AlB2-type B2Zr (under uniaxial strain of +1.2% in the [11-20] direction) was studied in PET-OMat-S (machine-learned potential), where its mean atomic volume equals 10.4 Å³ per atom. As measured, unstrained B2Zr (P6/mmm) has a volume of 10.18 Å³/atom (diffraction).
Within LDA+U, amakinite (FeH2O2) is found to have a mean atomic volume of 7.7 Å³ per atom. Experimentally, FeH2O2 (Cmcm) has a volume of 7.45 Å³/atom (diffraction).
Within AM05, AlB6N4Sb3 (space group Cm) is found to have a mean atomic volume of 12.1 Å³ per atom.
Within GGA-PBEsol, Ca2TiGeN4 (space group I-4) (-1% biaxial strain in the (001) plane) is found to have a mean atomic volume of 13.7 Å³ per atom.
Within MACE-MPA-0+D3(BJ) (machine-learned potential), tetragonal SrHfO3 (space group I4/mcm) (-0.75% biaxial strain in the (001) plane) is found to have a mean atomic volume of 13.6 Å³ per atom.
HoCo2S4 (holmium cobalt sulfide) (space group P4/nbm) was studied in GGA-PBE, where its mean atomic volume equals 18.7 Å³ per atom.
2H-Se2W (+1.2% biaxial strain parallel to (0001)) was studied in optB88-vdW, where its mean atomic volume equals 21.8 Å³ per atom. In experiments on unstrained Se2W (P63/mmc), the volume is 20.26 Å³/atom (diffraction).
GeO4Si (space group Cmmm) (under uniaxial strain of +2% in the [001] direction) was studied in PBE+D3(BJ), where its mean atomic volume equals 8.8 Å³ per atom.
Sr2RuNbO6 (strontium ruthenium niobium oxide) (space group P4/mmm) (under uniaxial strain of +1% in the [001] direction) was studied in GGA-PBEsol, where its mean atomic volume equals 12.5 Å³ per atom.
Within rev-vdW-DF2, MoSeTe (space group P-3m1) (+1% biaxial strain in the (0001) plane) is found to have a mean atomic volume of 23.3 Å³ per atom.
C (space group Fd-3m) (+1.5% biaxial strain parallel to (001)) was studied in r2SCAN+D3(BJ)-ATM, where its mean atomic volume equals 5.8 Å³ per atom. Measurements on unstrained C (Fd-3m) find a volume of 5.67 Å³/atom (313 K, diffraction).
Within GGA-PBEsol, Pd4Au3Ag2Cd3 (space group P-3m1) is found to have a mean atomic volume of 16.6 Å³ per atom.